Simulation summary

InBN$_{2}$ in P$\bar{4}$m2
functional: PET-OMat-S (machine-learned potential)
lowest optical-branch frequency at the BZ center (negative for an imaginary mode): 238.0 1/cm

lithium aluminum telluride (LiAlTe$_{2}$) in R$\bar{3}$m
functional: LDA
shear modulus (VRH average): 31.08 GPa
polycrystalline Young's modulus (Hill): 75.20 GPa
elastic stiffness constant C$_{11}$: 105.3 GPa
elastic stiffness constant C$_{12}$: 27.03 GPa
elastic stiffness constant C$_{13}$: 18.86 GPa
elastic stiffness constant C$_{33}$: 62.76 GPa

Ga$_{3}$AlO$_{6}$ in Cm
functional: SCAN
computed lowest direct bandgap: 3.155 eV
expt.: Al0.5Ga1.5O3 (alloy, monoclinic beta, C2/m): band gap 5.15 eV (film, XPS energy loss onset)

InGa$_{4}$N$_{5}$ in R3m, biaxial ε$_{∥}$ = +1.5%, (0001) plane
functional: PET-OMat-S (machine-learned potential)
volume per atom: 12.9 Å³/atom

MgZnAl$_{4}$O$_{8}$ in F$\bar{4}$3m
functional: HSE06@PBE
computed electronic band gap: 6.14 eV

Al$_{4}$PN$_{3}$ in P$\bar{4}$3m
functional: B3LYP
remark: doubtful: the step to a band edge, which was taken from another method's bands, may not hold here
computed electronic band gap: 1.16 eV

ZrSn$_{2}$S$_{3}$Se$_{3}$ in Cm
functional: optB88-vdW
volume per atom: 25.6 Å³/atom

Ni$_{3}$Sn$_{4}$ in C2/m, ε_[001] = -1.5%, uniaxial
functional: MACE-MPA-0 (machine-learned potential)
volume per atom: 18.2 Å³/atom
expt.: unstrained Ni3Sn4 (C2/m): volume 17.86 Å³/atom (diffraction)